Calculated properties

ordered Rb0.25K0.25Li0.5MnAs (space group Cm, no. 8); DFT-r2SCAN; formation energy: -0.62 eV per atom
Sc2Hf2ZrSi3 (space group Cmcm); DFT-r2SCAN; formation energy: -0.80 eV per atom
Al4Nb2Ti2Si2C9 (space group P-3m1, no. 164); DFT-r2SCAN; formation energy: -0.43 eV per atom
Hf4In2N3 (space group P-3m1, no. 164); DFT-r2SCAN; formation energy: -1.31 eV per atom
MgCa4Se5 (space group I4/m, no. 87); r2SCAN+rVV10; formation energy: -2.14 eV per atom
Ta3MoS8 (space group Cm); r2SCAN+rVV10; formation energy: -1.16 eV per atom
Ag2ZnSi4H3I3 (space group P-1); DFT-r2SCAN; formation energy: -0.12 eV per atom
ordered Sr2Mg0.5Zn0.5Pt3F18 (space group P-1, no. 2); r2SCAN0; formation energy: -2.54 eV per atom
W5Na4S20 (space group P1, no. 1); r2SCAN+rVV10; formation energy: -0.72 eV per atom
WSnO4 (space group P2_1/c, no. 14); DFT-HSE06; formation energy: -1.83 eV per atom [experiment: WSnO4 (phase not stated): formation enthalpy -1163 kJ/mol (298 K)]
Cd13In2Se16 (space group I-42m); r2SCAN+rVV10; formation energy: -0.70 eV per atom
Bi3SbS6 (space group Pmc21); r2SCAN+rVV10; formation energy: -0.41 eV per atom
Sr5PtBi3 (space group P63/mcm); r2SCAN+rVV10; formation energy: -1.03 eV per atom
LuMoP3O12 (space group P2_1/c, no. 14); DFT-r2SCAN; formation energy: -2.55 eV per atom
HfPb2O6 (space group Pbcn, no. 60); DFT-r2SCAN; formation energy: -1.88 eV per atom
Sr11P6O2 (space group P-4m2, no. 115); DFT-r2SCAN; formation energy: -1.59 eV per atom
L11 PtAg (space group R-3m); DFT-PBEsol; formation energy: -0.05 eV per atom
CuGaO2 (space group Pna21); r2SCAN+rVV10; formation energy: -1.37 eV per atom
chalcopyrite AgAlS2 (space group I-42d); DFT-r2SCAN; formation energy: -0.91 eV per atom
Ga2Fe2SmLa3O12 (space group R32, no. 155); DFT-r2SCAN; formation energy: -2.86 eV per atom
Ga5Al3GeO14 (space group P1); DFT-r2SCAN; formation energy: -2.42 eV per atom
Al2SrO4 (space group Pnma, no. 62); DFT-r2SCAN; formation energy: -3.17 eV per atom [experiment: Al2SrO4 (P21): formation enthalpy -2325 kJ/mol, or -3.442 eV/atom (298 K, Barin's thermochemical tables)]
GeSi13C14 (space group Pmm2, no. 25); r2SCAN+rVV10; formation energy: -0.27 eV per atom
ordered Li3Sb0.5As0.5 (space group I4_1/amd, no. 141); DFT-HSE06; formation energy: -0.75 eV per atom
ordered Sn0.125Ge0.875 (space group P-43m, no. 215); DFT-r2SCAN; formation energy: 0.04 eV per atom
GaNi2Ac2 (space group Immm, no. 71); DFT-r2SCAN; formation energy: -0.34 eV per atom
Ni2Ge (space group P2_1/m, no. 11); DFT-PBEsol; formation energy: -0.33 eV per atom [experiment: Ni2Ge (Pnma): formation enthalpy -26.3 kcal/mol, or -0.38 eV/atom (298 K)]
LiIr3Ge2 (space group Pnma); DFT-r2SCAN; formation energy: -0.28 eV per atom
Ni3Ge2 (space group P6_3/mcm, no. 193); DFT-r2SCAN; formation energy: -0.22 eV per atom
Pd7Se4 (space group P21212); DFT-r2SCAN; formation energy: -0.30 eV per atom
Ga16PdCu15Se16S15I (space group P1, no. 1); r2SCANh; formation energy: -0.65 eV per atom
Ba35GdGe16O4 (space group Pm); DFT-r2SCAN; formation energy: -0.92 eV per atom